Compound; Space group; System; Method; Result; measured
ordered In0.2Al0.8P0.2As0.8; R3m, No. 160; uniaxial strain ε = +1.5% along [0001]; HISS; computed lowest direct bandgap 2.136 eV; -
GaAl2N2P; Cm; -; hybrid DFT (HSE06); computed lowest direct bandgap 0.917 eV; -
TiPtS3Se; P3m1, No. 156; (0001) biaxial strain, ε = -0.8%; MS0; computed lowest direct bandgap 0.513 eV; -
LiSrP; P-6m2, No. 187; (11-20) biaxial strain, ε = -2.4%; mBJ; computed lowest direct bandgap 1.860 eV; -
ordered AgScS1.5Se0.5; C2, No. 5; -; GW (G0W0@HSE06); computed lowest direct bandgap 3.584 eV; -
B1 PbS; -; -; LC-ωPBE; computed lowest direct bandgap 4.664 eV; smallest direct gap 0.41 eV (rocksalt, 300 K)
Ba2BiNbO6; R-3, No. 148; (0001) biaxial strain, ε = -1%; HISS; computed lowest direct bandgap 3.677 eV; Ba2BiNbO6 (double perovskite, R-3): smallest direct gap 3.24 eV (film, UV-vis transmission and reflection)
Rb2CaCd2O4; C2/m, No. 12; -; hybrid DFT (HSE06); "computed lowest direct bandgap 2.597 eV; harmonic average of the effective mass of holes over crystal directions 1.811 mₑ"; -
KAu; P-6m2, No. 187; -; mBJ; computed lowest direct bandgap 2.704 eV; -
Al2Ga2S5Se; C2; -; M06; computed lowest direct bandgap 2.918 eV; -
ZnWO4; C2/c, No. 15; -; r²SCAN+rVV10; computed lowest direct bandgap 3.919 eV; -
Na2SrGeBr6; R3; -; TPSSh; computed lowest direct bandgap 4.454 eV; -
Na2Ga2OSe3; C2; -; DFT (r2SCAN); computed lowest direct bandgap 2.529 eV; -
half-Heusler TiPtGe; F-43m; at 12 GPa; ωB97X; computed lowest direct bandgap 7.016 eV; -
LaGaCO; R-3m, No. 166; -; r²SCAN-L; computed lowest direct bandgap 1.251 eV; -
ZrO2; R-3m, No. 166; -; HSE06+D3(BJ); computed lowest direct bandgap 5.780 eV; ZrO2 (monoclinic, P21/c): smallest direct gap 5.3 eV (electron energy loss spectroscopy)
CaMg5As4; P-3m1, No. 164; ε_biax = -4.5% in the (10-10) plane, all other strains zero; hybrid DFT (HSE06); "computed lowest direct bandgap 2.310 eV; E_strain 40.25 meV/atom; mean in-plane normal stress in the tension-positive convention -7.120 GPa"; -
CaZn2As2; P-3m1, No. 164; -; DFT (r2SCAN); computed lowest direct bandgap 0.857 eV; -
Y2Sc3In2N7; R3m; -1.5% biaxial strain in the (0001) plane; DD-PBE0; computed lowest direct bandgap 1.907 eV; -
SrAl2Te4; P4/nbm, No. 125; (110) biaxial strain, ε = -2%; DFT (r2SCAN); computed lowest direct bandgap 1.769 eV; -
Li2GeSe3; Imm2, No. 44; -; DD-RSH-CAM; computed lowest direct bandgap 2.237 eV; -
ordered In0.2Al0.8N; I-4m2, No. 119; -; hybrid DFT (HSE06); "computed lowest direct bandgap 3.487 eV; Voigt–Reuss–Hill shear modulus 107.4 GPa; isotropic Young's modulus in the Voigt–Reuss–Hill (VRH) scheme 272.6 GPa; stiffness matrix element C11 380.7 GPa; stiffness matrix element C12 54.53 GPa; stiffness matrix element C13 157.7 GPa"; In0.2Al0.8N (alloy, P63mc): band gap 4.24 eV (film, along c, 300 K, spectroscopic ellipsometry)
MgCd2S3; Immm; +1.5% shear strain between [010] and [001]; DD-r²SCANH; computed lowest direct bandgap 1.965 eV; -
ordered GaP0.75Sb0.25; I-42m, No. 121; -; hybrid DFT (HSE06); computed lowest direct bandgap 1.627 eV; -